Benchmark for CsCN3O6 (P21/c)

Volume: calculated: r2SCAN 14.64 Å³/atom | lab: 14.37 Å³/atom (163 K, diffraction)